{"compound": "Zr3Mo2N5", "space_group": "R-3m", "system": "at 6 GPa", "method": "DFT (PBEsol)", "atomic volume [Å³ per atom]": 10.8}
{"compound": "Hf₂ZrSiO₈", "space_group": "Pmm2, orthorhombic", "system": "in the Hf₂ZrTiO₈ lattice", "method": "DFT (PBE)", "computed E_g (direct) [eV]": 1.468}
{"compound": "Ta₆CN₂", "space_group": "P312, trigonal", "method": "PET-OMAD-S (machine-learned potential)", "atomic volume [Å³ per atom]": 13.2}
{"compound": "HfZr₂O₆", "space_group": "C2, monoclinic", "method": "HSE06@PBE", "computed electronic band gap [eV]": 6.09}
{"compound": "Ti₃Ta₃Ru₄Cu₂", "space_group": "P3̄m1, trigonal", "system": "biaxial ε_∥ = +1.2%, (0001) plane", "method": "DFT (PBE)", "atomic volume [Å³ per atom]": 15.4}
{"compound": "LaFe₂Si₂", "space_group": "I4/mmm, tetragonal", "method": "WC", "remark": "doubtful: it includes the strain energy of another functional's geometry", "formation energy [eV per atom]": -0.60}
{"compound": "InBi", "space_group": "P4/nmm, tetragonal", "method": "DFT (PBE)", "DOS near E_F (about ±0.4 eV) [states/eV per atom]": 0.325, "polarization-averaged intraband plasma energy [eV]": 4.075, "basal-plane Drude plasma energy ħω_p [eV]": 4.400, "free-carrier plasma energy in the c direction [eV]": 3.331, "direction-averaged ρλ [10⁻¹⁶ Ω m²]": 27.96, "in-plane ρ_0 × λ (⊥ c) [10⁻¹⁶ Ω m²]": 25.45}
{"compound": "ordered Sn₀.₅Ge₀.₅Te", "space_group": "P4/mmm, tetragonal", "method": "DFT (PBE)", "atomic volume [Å³ per atom]": 30.0}
{"compound": "luzonite-type Al₀.₂₅Ga₀.₇₅As", "method": "GW (G0W0@PBE)", "computed electronic band gap [eV]": 1.59, "experimental value": "Al0.25Ga0.75As (alloy, F-43m): band gap 1.81 eV (film, 300 K, direct, reflectivity)"}
{"compound": "BaSrTi₂O₆", "space_group": "Fm3̄m, cubic", "system": "ε_[110] = +1%, uniaxial", "method": "DFT-LDA", "computed electronic band gap [eV]": 1.66, "experimental value": "BaSrTi2O6 (alloy, Pm-3m): band gap 3.46 eV (film, optical absorption edge)"}
{"compound": "L12 Mg₃Sn", "method": "DFT (PBE)", "formation energy [eV per atom]": -0.14}
{"compound": "Pb₂Sn₂O₅Te", "space_group": "I422, tetragonal", "system": "P = 2 GPa", "method": "DFT (PBEsol)", "DOS near E_F (about ±0.2 eV) [states/eV per atom]": 0.187}
{"compound": "HgMnSeTe", "space_group": "P3m1, trigonal", "method": "DFT (PBEsol)", "crystallographic density D_x [g/cm3]": 6.588, "mean distance to the closest neighbouring atom [Å]": 2.626, "unit-cell edge length a [Å]": 4.367, "unit-cell parameter c [Å]": 7.052, "avg. NN distance at the Mn site (4 neighbors) [Å]": 2.606}
{"compound": "V2S5", "space_group": "I4/mmm", "method": "DFT (PBEsol)", "remark": "doubtful: it includes the strain energy of another functional's geometry", "ΔE (vs. Cmmm phase) [meV/atom]": 95.18}
{"compound": "MgCuPCl", "space_group": "Pmm2, orthorhombic", "system": "ε_[100] = -1.5%, uniaxial", "method": "DFT (PBE)", "DOS near E_F (about ±0.2 eV) [states/eV per atom]": 0.242, "mean Fermi speed [10⁵ m/s]": 4.778, "strain-induced change in total energy [meV/atom]": 0.933, "uniaxial stress (tension positive) [GPa]": -0.771}
{"compound": "Al₃As₂Sb", "space_group": "I4̄m2, tetragonal", "system": "ε_[001] = +0.75%, uniaxial", "method": "DFT (r2SCAN)", "harmonic mean of the directional hole effective masses [m₀]": 0.240, "strain-induced change in total energy [meV/atom]": 0.316, "uniaxial stress (tension positive) [GPa]": 0.545}
{"compound": "Tl₂Ga₂SbBi₃", "space_group": "Pm, monoclinic", "method": "MACE-MPA-0 (machine-learned potential)", "frequency of the lowest Γ-point optical mode (negative values denote imaginary frequencies) [cm-1]": 20.03}
{"compound": "HfTi₂TaSi₈", "space_group": "Pm, monoclinic", "method": "DFT (r2SCAN)", "crystallographic density D_x [g/cm3]": 6.341, "mean distance to the closest neighbouring atom [Å]": 2.511, "unit-cell edge length a [Å]": 7.119, "lattice parameter b [Å]": 3.590, "unit-cell parameter c [Å]": 7.192, "interaxial angle β in the conventional cell [°]": 104.4}
{"compound": "ordered Mg₀.₂₅Zn₀.₇₅O", "space_group": "Cm, monoclinic", "system": "ε_[001] = -0.5%, uniaxial", "method": "HSE06@PBE", "computed E_g (direct) [eV]": 3.122, "experimental value": "Mg0.25Zn0.75O (alloy, P63mc): band gap 3.83 eV (film, optical absorption)"}
{"compound": "Al₄TeSeS₂", "space_group": "P3m1, trigonal", "method": "SevenNet-0+D3(BJ) (machine-learned potential)", "frequency of the lowest Γ-point optical mode (negative values denote imaginary frequencies) [cm-1]": 22.96}
{"compound": "ordered Ga₀.₅Al₀.₅Sb", "space_group": "Cm, monoclinic", "system": "sheared by +4.5% between the [100] and [010] axes", "method": "DFT (PBE)", "computed electronic band gap [eV]": 0.37}
{"compound": "ordered Hf₀.₇₅Ti₀.₂₅O₂", "space_group": "P4̄m2, tetragonal", "method": "r2SCAN+rVV10", "remark": "doubtful", "harmonic mean of the directional hole effective masses [m₀]": 1.205}
{"compound": "ordered GaSe₀.₇₅S₀.₂₅", "space_group": "P3m1, trigonal", "system": "biaxial ε_∥ = -1%, (0001) plane", "method": "HSEsol", "computed E_g (direct) [eV]": 1.934}
{"compound": "BaCaIrO₄", "space_group": "I4mm, tetragonal", "method": "DFT (PBEsol)", "DOS near E_F (about ±0.2 eV) [states/eV per atom]": 0.558}
{"compound": "cubic double perovskite Sr₂ZnMoO₆", "system": "P = 5 GPa", "method": "DFT (PBE)", "unit-cell edge length a [Å]": 7.927, "crystallographic density D_x [g/cm3]": 5.768, "mean distance to the closest neighbouring atom [Å]": 2.104, "minimum first-shell distance around Mo [Å]": 1.911, "longest Mo–neighbour distance in the first coordination sphere [Å]": 1.911, "relative volume change [%]": -3.373}
{"compound": "NiSi", "space_group": "P6₃/mmc, hexagonal", "method": "DFT (PBEsol)", "formation energy [eV per atom]": -0.04, "experimental value": "NiSi (Pnma): formation enthalpy -86.3 kJ/mol"}
{"compound": "Hf₃N₂", "space_group": "R3m, rhombohedral", "system": "biaxial ε_∥ = +1.5%, (0001) plane", "method": "DFT (PBE)", "atomic volume [Å³ per atom]": 14.3}
{"compound": "ordered AlTe₀.₅Se₀.₅", "space_group": "R3m, rhombohedral", "method": "DFT-LDA", "harmonic mean of the directional hole effective masses [m₀]": 0.307, "VRH shear modulus G [GPa]": 16.76, "E_VRH [GPa]": 42.11, "stiffness matrix element C11 [GPa]": 86.91, "stiffness matrix element C12 [GPa]": 22.41}
{"compound": "4H-ZnS", "system": "initial structure: P63mc, variant 2", "method": "HSE06@PBE", "computed electronic band gap [eV]": 3.46, "experimental value": "band gap 3.85 eV (4H)"}
{"compound": "BaSrHf₂O₆", "space_group": "P4/mmm, tetragonal", "system": "ε_[001] = -1%, uniaxial", "method": "AM05", "electron effective mass m* [m₀]": 0.46}
{"compound": "MgPbO₂", "space_group": "P4mm, tetragonal", "method": "vdW-DF-cx", "remark": "doubtful: it relaxed to a cell whose proportions differ from the given one's by over 8%", "stiffness matrix element C13 [GPa]": 19.51, "stiffness matrix element C33 [GPa]": 20.27, "stiffness matrix element C44 [GPa]": 9.42, "Voigt-Reuss-Hill Poisson ratio ν_VRH": 0.297}
{"compound": "AgCu₅Sn₂", "space_group": "Pm, monoclinic", "method": "DFT (PBEsol)", "formation energy [eV per atom]": 0.00}